Calculations on manganese telluride [P6₃/mmc] (+1% biaxial strain in the (0001) plane) with WC yield a calculated band-gap energy of 0.0 eV. In experiments on MnTe (P63/mmc), the band gap is 1.3 eV (roughly, an indirect gap, at liquid-helium temperature, on a bulk sample).
Calculations on InCu₇O₄ [P2/m] with PBEsol yield a volume of 14 A^3/atom.
Calculations on CaCdZnSb2 [P3m1] (+1% biaxial strain in the (0001) plane) with PBEsol yield an average DOS within approximately ±0.2 eV of the Fermi level of 0.044 states/eV per atom, a strain energy per atom of 1.273 meV/atom and a mean in-plane stress σ_∥ (positive = tensile) of 0.894 GPa.
With PBE, we obtain for SnPbGe₂ [P-4m2] a B_0 of 40 GPa.
With PBE, we obtain for Al₂Ga₂N₃As [Cm] a density of 4.658 g/cm^3, a mean nearest-neighbour distance of 2.014 Å, a cell length a of 12.51 Å, a b of 3.380 Å, a unit-cell parameter c of 5.897 Å and an angle between the a and c axes of the conventional cell of 117.4 °.
Calculations on Nb₂SiC [P4/mmm] with MACE-MPA-0 (machine-learned potential) yield a volume of 14 A^3/atom.
Calculations on HfNi₂ [Fd-3m] (on the lattice of HfW2) with MACE-MPA-0 (machine-learned potential) yield a min. optical phonon freq. at Γ (imag. as negative) of -55.74 cm^-1.
Calculations on Sn₂GeSiO₈ [C2] (-3% uniaxial strain along [100]) with RPBE yield a strain energy per atom of 0.808 meV/atom and a tension-positive uniaxial stress of -0.481 GPa.
Calculations on GeSi₅ [P3m1] (-2% uniaxial strain along [0001]) with HSE06@PBE yield a calculated band-gap energy of 0.9 eV.
With PBEsol, we obtain for Ca₂ScPO₆ [I4/m] (remark: doubtful) an electron effective mass m* of 0.94 m_0.
With PBE, we obtain for zirconia [Pca2₁] (-0.8% uniaxial strain along [001]) a d_max from Zr to its first coordination shell of 2.292 Å and an average lateral strain of 0.182 %.
With PBE, we obtain for TlBiSSe [P4/mmm] a volume of 28 A^3/atom.
Calculations on Cd₃S₂Se [C2/m] (-2.4% biaxial strain in the (001) plane) with PBEsol yield a volume of 20 A^3/atom.
Calculations on ZrHf₃O₈ [P2/m] with vdW-DF-cx yield a calculated E_g^dir of 3.578 eV.
With PBEsol, we obtain for Mn₃ZnN [Pm-3m] (-3% biaxial strain in the (001) plane) an average DOS within approximately ±0.2 eV of the Fermi level of 0.816 states/eV per atom, an electron spin polarization in an energy window around E_F of -13.89 %, a largest local magnetic moment (spin contribution) of 1.198 μ_B, a strain energy per atom of 37.13 meV/atom and a mean in-plane stress σ_∥ (positive = tensile) of -19.62 GPa. As measured, unstrained Mn3ZnN (cubic, Pm-3m) has an ordered moment of 1 μB (for Mn, 4.2 K, Mn II site).
Calculations on NiAs-type molybdenum mononitride [P6₃/mmc] with optB88-vdW yield an average DOS within approximately ±0.2 eV of the Fermi level of 0.475 states/eV per atom and a Fermi-surface average of v_F of 6.971 10⁵ m/s.